DFT results

At the DFT-PBEsol level, Sr2AgAl [P4/mmm] (remark: without LO-TO splitting) shows a highest phonon wavenumber at q = 0 (without LO–TO splitting) of 176 cm^-1.
At the DFT-PBEsol level, YScAl2N4 [C2/m] (+2.4% biaxial strain in the (010) plane, other dimensions held) shows a lowest Γ-point phonon frequency excluding acoustic modes (imaginary reported as negative) of 159.9 cm^-1, a ⟨ε_∞⟩ of 8.182 and a long-wavelength index of refraction (isotropic average) of 2.860.
At the DFT-PBEsol level, AgPd [P4/mmm] (m/n superlattice, m = 3, n = 3) shows an intrinsic resistivity at 300 K of 9 micro-ohm cm.
According to PET-OMAD-S (machine-learned potential), Au3TaTe4 [P-43m] has a G_VRH of 13.94 GPa, a Young's modulus E in the Hill approximation of 35.19 GPa, a c11 of 44.01 GPa, a c12 of 15.02 GPa, a c44 of 13.58 GPa and a Hill-averaged Poisson ratio of 0.262.
At the DFT-HSE06 level, InGa2P3 [Imm2] shows a calculated smallest direct gap of 2.170 eV.
According to r2SCAN+SOC, HfGeS2 [R-3m] (using the HfSnS2 cell parameters) has an electronic DOS in a window of about ±0.2 eV centered on the Fermi energy of 0.454 states/eV per atom and an average Fermi velocity of 6.349 10⁵ m/s.
According to DFT-PBEsol, LiSnGaF6 [P312] has a m_e* of 0.64 m_0.
At the DFT-r2SCAN level, TiPtSi [F-43m] (+0.5% (001) biaxial strain) (remark: without LO-TO splitting) shows a highest phonon wavenumber at q = 0 (without LO–TO splitting) of 299 cm^-1.
At the HSE03 level, MgHgZn2Te4 [P3m1] shows a calculated energy band gap of 1.1 eV.
According to DFT-PBEsol, Rb2NbSeCl5 [I4mm] (P = 4 GPa) has a cell volume per atom of 24 Å3/atom.
According to DFT-HSE06, B1 PbTe (+2.4% uniaxial deformation along [111]) has a cell volume per atom of 35 Å3/atom. Experiment gives unstrained PbTe (Fm-3m) a volume of 33.36 Å³/atom (120 K, diffraction).
According to PET-OMat-S (machine-learned potential), IrNi7 [Fm-3m] has a bulk modulus of 209 GPa.